{"compound": "Al2IrRh", "space_group": "P4/mmm", "method": "SevenNet-0 (machine-learned potential)", "volume [A^3/atom]": 13.7}
{"compound": "ZnCd2S2Se", "space_group": "P3m1", "method": "SevenNet-l3i5 (machine-learned potential)", "volume [A^3/atom]": 25.3}
{"compound": "MnIr", "space_group": "C2/m", "system": "biaxial ε∥ = -0.75%, (001) plane", "method": "DFT (PBEsol)", "volume [A^3/atom]": 12.9, "experiment": "unstrained MnIr (P4/mmm): volume = 13.53 Å³/atom (diffraction)"}
{"compound": "4H-ZnS", "space_group": "P63mc", "method": "r2SCAN meta-GGA", "volume [A^3/atom]": 19.6, "experiment": "volume = 19.81 Å³/atom (4-layer polytype, diffraction)"}
{"compound": "ordered Si0.5Ge0.5", "space_group": "P-3m1", "method": "GFN1-xTB (tight binding)", "volume [A^3/atom]": 23.1}
{"compound": "Hf2InCsSe6", "space_group": "Amm2", "system": "pressurized to 4 GPa", "method": "PET-OMat-S (machine-learned potential)", "volume [A^3/atom]": 27.8}
{"compound": "Ga4TeSeS2", "space_group": "P3m1", "method": "SevenNet-0+D3(BJ) (machine-learned potential)", "volume [A^3/atom]": 24.2}
{"compound": "LaYAl2O6", "space_group": "I-42m", "system": "-1.5% biaxial strain in the (001) plane", "method": "SevenNet-0 (machine-learned potential)", "volume [A^3/atom]": 10.6}
{"compound": "WNbS4", "space_group": "Cm", "system": "-4.5% axial strain in the [010] direction", "method": "optB88-vdW", "volume [A^3/atom]": 18.5}
{"compound": "PbCdSeTe", "space_group": "Pmm2", "method": "PBE+D3(BJ)", "volume [A^3/atom]": 37.5}
{"compound": "Ta2TiVC4", "space_group": "P2/m", "system": "-2% biaxial strain in the (010) plane", "method": "DFT (PBEsol)", "volume [A^3/atom]": 9.9}
{"compound": "face-centered cubic palladium", "method": "optB88-vdW", "volume [A^3/atom]": 15.3, "experiment": "volume = 14.71 Å³/atom (diffraction)"}
{"compound": "As2O3 (arsenic trioxide)", "space_group": "Pccn", "method": "DFT (PBE)", "volume [A^3/atom]": 17.2, "experiment": "As2O3 (P21/c): volume = 15.74 Å³/atom (diffraction)"}
{"compound": "Ni2Pt", "space_group": "P2_1/m", "system": "NSP calculation", "method": "DFT (PBE)", "volume [A^3/atom]": 12.6}
{"compound": "Au4Ag5Sn3", "space_group": "P3m1", "method": "DFT (PBEsol)", "volume [A^3/atom]": 18.5}
{"compound": "CdGeP2 (cadmium germanium phosphide)", "space_group": "P-4m2", "system": "pressurized to 2 GPa", "method": "MACE-MPA-0 (machine-learned potential)", "volume [A^3/atom]": 22.7, "experiment": "CdGeP2 (I-42d) at ambient pressure: volume = 22.15 Å³/atom (diffraction)"}